Computed values

compound; space group; observed; method; remark; cell volume per atom [Å3/atom]
ordered GaSe0.75S0.25; Cm; -; LDA; -; 22.9
trirutile-type nickel tantalate; -; volume = 11.33 Å³/atom (diffraction); r²SCAN+rVV10; -; 11.2
In2SSe2; C2/m; -; r²SCAN+D3(BJ); -; 27.2
Mo2Co3Rh3; Pm; -; PBEsol; -; 12.6
Zr2Co2Al; Immm; -; r²SCAN+rVV10; -; 15.7
ordered Pb2BiI0.5Br0.5; P2/m; -; PBEsol; -; 34.6
Eu4Zn7CuGa8; I-42m; -; PET-OMat-S (machine-learned potential); not the ground state; 19.8
SnPb3Se4; C2/m; -; GFN1-xTB (tight binding); -; 27.5
GeSeO; P31; -; r2SCAN; -; 21.1
Sc2AuAg3; P4mm; -; PBEsol; -; 18.0
MnRh3Al4; P4/mmm; -; MACE-MPA-0 (machine-learned potential); -; 13.4
CuAgAl2Te4; I-4; -; PBEsol; -; 28.3
PdBr3; C2/m; -; optB88-vdW; -; 27.3
SrGaTaO5; C2/c; -; HSE06; -; 13.7
Sn3Te2S2; P-1; -; PET-OMat-S (machine-learned potential); -; 30.4
Sc5Sb2As2S; Imm2; -; r2SCAN; -; 22.1
PuRh3; R-3m; PuRh3 (Pm-3m): volume = 16.11 Å³/atom (diffraction); PBEsol+D3(BJ); doubtful: a missing or small moment may come from starting with too little spin, or none; 14.7
NiFe3Co3; Fmm2; -; r2SCAN; -; 11.3
ordered In0.2Ga0.4Al0.4As; Cm; -; r2SCAN; -; 19.5
RaCa2As2; P-3m1; -; PET-MAD-S 1.6+D3(BJ) (machine-learned potential); -; 33.9
Sc4Ru3Co; I4/mmm; -; r2SCAN; -; 16.0
MoAs (molybdenum monoarsenide); P-6m2; -; PBEsol; -; 15.8
Li4BaBiSb; P2/m; -; PET-OMAD-S+D3(BJ) (machine-learned potential); -; 22.9
TaV3Ga2C2; P3m1; -; SevenNet-0 (machine-learned potential); -; 12.7
MoSi2-type Au2Al; I4/mmm; -; r2SCAN; -; 16.4
ordered SnMoS2.5Se1.5; Cm; -; PET-MAD-S 1.6+D3(BJ) (machine-learned potential); -; 22.1
Zr6MnIn2; P-62m; -; r2SCAN; -; 21.6
Ag2Sn; I4/mmm; -; r2SCAN; -; 19.9
Hg3TeSe2; Pm; -; r2SCAN; -; 31.6
Zr6MnSn2; P-62m; -; PBEsol; -; 20.8
Nb5Mo4Cu; P4/mmm; -; PBEsol; -; 16.0
MoCo2Al; P4/mmm; -; PET-OMat-S (machine-learned potential); -; 12.2